Simulation summary

compound  symmetry  system  functional  remark  result  observed
calcite-type CoCO3  -  -  RPBE  -  largest local magnetic moment (spin contribution) 2.626 μB  -
Pb2TiTaO6  P4/mmm  -  SCAN  doubtful  largest local magnetic moment (spin contribution) 0.534 μB  -
TlMnSnF7  Cmcm  -  DFT-r2SCAN  -  largest local magnetic moment (spin contribution) 4.630 μB  -
BaFe3Ni6P5  P63/mmc  -  DFT-PBE  -  largest local magnetic moment (spin contribution) 0.090 μB  -
MgCu3O4  P-43m  at 4 GPa  DFT-PBE  -  largest local magnetic moment (spin contribution) 0.535 μB  -
CuAlCr4S8  F-43m  -  DFT-HSE06  -  largest local magnetic moment (spin contribution) 3.121 μB  ordered moment 2.2 μB (for Cr, 2 K, powder neutron diffraction)
Rb3FeF6  I4/mmm  -  DFT-PBE  -  largest local magnetic moment (spin contribution) 4.346 μB  -
yavapaiite-type BaMoP2O8  -  biaxially strained by +1.6% in the (001) plane, cell otherwise fixed  DFT-PBE  doubtful: differences from other cells or methods may come from unequal k-meshes, smearings or other settings  largest local magnetic moment (spin contribution) 1.570 μB  unstrained BaMoP2O8 (monoclinic yavapaiite-type, C2/m): ordered moment 1.42 μB (for Mo, 1.5 K, neutron powder diffraction)
Lu2Fe21B6  Fm-3m  -  DFT-PBE  -  largest local magnetic moment (spin contribution) 2.570 μB  -
CrPtS4  P2/m  (100)-plane biaxial strain: +2%  DFT-HSE06  -  largest local magnetic moment (spin contribution) 2.823 μB  -
Cr2Te3  R-3  -  DFT-PBEsol  -  largest local magnetic moment (spin contribution) 2.690 μB  Cr2Te3 (trigonal, Cr-deficient NiAs-type, P-31c): ordered moment 2.6 μB (for Cr, neutron diffraction)
Li2HgFeF7  Imma  -  PBE+U  -  largest local magnetic moment (spin contribution) 4.430 μB  -
Cs2NaFeF6  Fm-3m  -4.5% biaxial strain in the (001) plane  DFT-PBE  -  largest local magnetic moment (spin contribution) 4.541 μB  -
KCrO2  C2/m  (100)-plane biaxial strain: -1%  DFT-PBEsol  -  largest local magnetic moment (spin contribution) 2.593 μB; energy relative to the unstrained structure 1.896 meV atom⁻¹; half-trace of the in-plane stress tensor (compression negative) -2.429 GPa  -
CoVOF5  P31  -  PBE+U  -  largest local magnetic moment (spin contribution) 2.790 μB  -
LaCr9Ge4  I4/mcm  -  DFT-PBE  -  largest local magnetic moment (spin contribution) 0.000 μB  -